First-principles data

Within DFT (PBEsol), cubic Li₂RhAl (F4̄3m) (uniaxial strain ∥ [110]: +2.4%) is found to have an electronic DOS in a window of about ±0.2 eV centered on the Fermi energy of 0.332 states/eV per atom, a Fermi velocity averaged over the Fermi surface of 7.725 10⁵ m/s, a ΔE vs. the undeformed cell of 3.119 meV/atom and an applied uniaxial stress (σ > 0 for tension) of 2.971 GPa.
orthorhombic Nb₂ZrO₆ (Immm) ((001) biaxial strain, ε = -1.5%) was studied in SevenNet-l3i5 (machine-learned potential), where its atomic volume equals 11 Å³/atom.
trigonal Cu₂CdSiO₄ (P3̄m1) was studied in DFT (PBE), where its spin polarization ratio near the Fermi energy equals -38.26 % and its max. atomic spin moment ms equals 0.154 μB.
K2AuFeH6 (P4/mmm) was studied in DFT (PBE), where its ρ equals 4.462 g/cm3, its mean nearest-neighbour distance equals 1.932 Å and its unit-cell edge length a equals 3.650 Å.
tetragonal CoIrSi₄ (P4/mmm) was studied in DFT (PBE), where its ρ equals 7.103 g/cm3, its mean nearest-neighbour distance equals 2.352 Å, its unit-cell edge length a equals 3.846 Å, its lattice constant c equals 5.745 Å and its average Ir-site bond length (8 nearest neighbors) equals 2.477 Å.
trigonal CuGe₂SnO₅ (P3m1) (uniaxial ε_[11̄00] = +1.5%, ε⊥ = 0) was studied in rev-vdW-DF2, where its mean nearest-neighbour distance equals 2.022 Å, its distance from tin to the closest atom in its first coordination shell equals 2.100 Å and its longest Sn–X distance (X = first-shell neighbor) equals 2.134 Å.
orthorhombic Na₂MnRhF₇ (Imma) was studied in DFT (r2SCAN), where its max. atomic spin moment ms equals 4.560 μB.
Within DFT (PBE), orthorhombic In₂GaAl₄P₇ (Imm2) ((001) biaxial strain, ε = -1%) is found to have an atomic volume of 22 Å³/atom.
A free-standing 2D crystal of WMoS₄ (under an in-plane biaxial strain of -1.5%) was studied in HSE06@PBE, where its electron affinity equals 3.6 eV.
PbFCl-type SrFCl ((001) biaxial strain, ε = +2.4%) was studied in DFT (PBEsol), where its atomic volume equals 20 Å³/atom. Experimentally, unstrained SrFCl (P4/nmm) has a volume of 19.74 Å³/atom (diffraction).
orthorhombic CuScSSe (Pmm2) was studied in DFT (PBEsol), where its directional harmonic mean hole mass ⟨1/mh*⟩⁻¹ equals 1.037 m_0.
Within PBE+D3(BJ), trigonal WSSe (P3̄m1) is found to have an atomic volume of 19 Å³/atom.